Compound  Space group  System  Theory  Remark  Result  lab value
cubic strontium zirconate  No. 221  -  LAK  -  bulk modulus 163 GPa  SrZrO3 (Pnma): bulk modulus = 157 GPa (powder, quoted from McKnight et al. and Knight and Bull)
YIn2Cu3O6  C2/m  -  HSE06  -  calculated minimum direct energy gap 2.454 eV  -
SbTe  No. 225  rock-salt (B1) input geometry  MS2  doubtful: it includes the strain energy of another functional's geometry  total energy with respect to the P-3m1 structure 101.7 meV/atom  -
MnZn intermetallic  No. 221  -  r2SCAN  doubtful  mean atomic volume 14.3 Å³/atom  volume = 14.47 Å³/atom (diffraction)
Ni4PtGe3  Pm  on the lattice of Ni4SiGe3  LDA  -  ⟨dNN⟩ 2.334 angstrom; ⟨d⟩ from the Pt site to its 6 NNs 2.488 angstrom  -
Al₂InGa₃N₃Sb₃  No. 157  -  r2SCAN  -  theoretical density 5.449 g/cm^3; ⟨dNN⟩ 2.181 angstrom; a-axis lattice constant 6.379 angstrom; c-axis lattice parameter 6.792 angstrom; ⟨d⟩ from the Sb site to its 4 NNs 2.736 angstrom  -
ordered W₀.₅Mo₀.₅S₂  -  ultrathin sheet  rev-vdW-DF2  -  IP 5.86 eV  -
In₇P₆As  No. 44  -1.5% strain applied along the [001] axis  GFN1-xTB (tight binding)  -  E_strain 0.822 meV/atom; axial stress under uniaxial loading (tensile positive) -0.651 GPa  -
Al4TeSe2S  P3  -1% biaxial strain in the (0001) plane  PBE+D3(BJ)  -  a-axis lattice constant 6.452 angstrom; c-axis lattice parameter 16.54 angstrom; theoretical density 3.557 g/cm^3; ⟨dNN⟩ 2.421 angstrom; shortest S nearest-neighbour distance 2.289 angstrom; distance from S to its farthest first-shell neighbor 2.325 angstrom  -
Pb₂Ge₃C₅  No. 5  -  PBEsol  -  formation enthalpy 0.91 eV atom⁻¹  -
simple cubic tin  -  starting from the Pm-3m structure  LDA  -  mean atomic volume 27.0 Å³/atom  Sn (I41/amd): volume = 27.06 Å³/atom (298 K, diffraction)
NaCl-type lithium hydride  -  -  PET-OMAD-S (machine-learned potential)  -  mean atomic volume 7.8 Å³/atom  volume = 8.16 Å³/atom (diffraction)
ZrTaCSi  No. 160  -  r2SCAN  -  mean atomic volume 15.0 Å³/atom  -
calcium hafnium tin oxide (Ca₂HfSnO₆)  No. 38  -  PBEsol  doubtful  directionally averaged hole effective mass (harmonic mean) 1.605 m₀  -
AlBN₂  No. 115  +2% (100) biaxial strain, out-of-plane dimension fixed  PBE  -  effective mass of electrons 0.42 m₀  -
Cu  Fm-3m  -  GFN1-xTB (tight binding)  -  modulus of rigidity (Hill average) 17.89 GPa; Young's modulus E in the Hill approximation 49.58 GPa; stiffness matrix element C11 86.84 GPa; stiffness matrix element C12 64.77 GPa; stiffness matrix element C44 24.74 GPa; ν (Hill average) 0.385  shear modulus = 45.4 GPa (polycrystal, 295 K, reviewed average of published measurements), Young's modulus = 130 GPa (soft), C11 = 168.4 GPa (single crystal, 300 K), C12 = 120.9 GPa (fcc, 300 K, electromagnetic acoustic resonance), C44 = 75.4 GPa (cubic, single crystal, 298 K), Poisson's ratio = 0.343 (rolled)
tungsten rhenium selenide (WReSe₄)  No. 187  -  PBE  doubtful: it includes the strain energy of another functional's geometry  formation enthalpy -0.29 eV atom⁻¹  -
CoCu3  I4/mmm  -  PET-OMat-S (machine-learned potential)  -  modulus of rigidity (Hill average) 55.19 GPa; Young's modulus E in the Hill approximation 147.5 GPa; stiffness matrix element C11 193.7 GPa; stiffness matrix element C12 128.4 GPa; stiffness matrix element C13 133.0 GPa; stiffness matrix element C33 179.2 GPa  -
Mg2SSe  P3m1  -  SevenNet-l3i5+D3(BJ) (machine-learned potential)  -  mean atomic volume 24.0 Å³/atom  -
B1 lead selenide  -  -  PBEsol  -  theoretical density 8.398 g/cm^3; ⟨dNN⟩ 3.047 angstrom; a-axis lattice constant 6.094 angstrom; ⟨d⟩ from the Pb site to its 6 NNs 3.047 angstrom  density = 8.26 g/cm³ (rock salt), a = 6.125 Å (cubic)
Nb7Cu6  R-3m  -  SevenNet-0 (machine-learned potential)  -  stiffness matrix element C44 37.72 GPa; ν (Hill average) 0.388; polycrystalline longitudinal elastic wave velocity vl 5.070 km s⁻¹; polycrystalline shear wave velocity 2.171 km s⁻¹; Debye temperature from elastic constants 295.1 K  -
cadmium mercury fluoride (Cd₂HgF₆)  No. 71  (100) in-plane biaxial strain of +2%  SevenNet-l3i5 (machine-learned potential)  -  mean atomic volume 14.4 Å³/atom  -
ordered Ga₀.₂₅Al₀.₇₅N  No. 156  -  PBEsol  without LO-TO splitting  ω_max(Γ) 806 1/cm  -
ordered WS₁.₅Se₀.₅  No. 156  -  r2SCAN  doubtful: it includes the strain energy of another functional's geometry  formation enthalpy -0.81 eV atom⁻¹  -
vacancy-ordered double perovskite cesium tin(IV) iodide  -  uniaxial ε_[111] = -2.25%, ε⊥ = 0  TPSS  -  effective mass of electrons 0.25 m₀  -
LuZnTlC2  P-4m2  -  SevenNet-0 (machine-learned potential)  -  mean atomic volume 17.1 Å³/atom  -
Ge3Si3N8  R3  +1.6% biaxial strain in the (0001) plane  r2SCAN  -  effective mass of electrons 0.35 m₀  -
ScHf₂V intermetallic  No. 25  -  WC  -  DOS near EF (about ±0.2 eV) 1.119 states/eV per atom; avg. Fermi velocity vF 2.231 10⁵ m/s; spin polarisation in the vicinity of the Fermi level 22.20 %; max. atomic spin moment ms 1.161 μB  -
ordered BaZr₀.₅Ti₀.₅O₃  No. 123  -  SevenNet-0 (machine-learned potential)  -  mean atomic volume 14.3 Å³/atom  -
HfSi₂O₆  No. 21  at the lattice parameters of TiSi₂O₆  PBEsol  doubtful  directionally averaged hole effective mass (harmonic mean) 1.683 m₀  -
ordered InGa₀.₅Al₀.₅S₃  No. 8  -  PBE  doubtful: it includes the strain energy of another functional's geometry  formation enthalpy -0.60 eV atom⁻¹  -
lead iron iodide (Pb₂FeI₆)  No. 225  -  LDA  -  theoretical density 7.514 g/cm^3; ⟨dNN⟩ 2.753 angstrom; a-axis lattice constant 10.29 angstrom; ⟨d⟩ from the Pb site to its 12 NNs 3.638 angstrom  -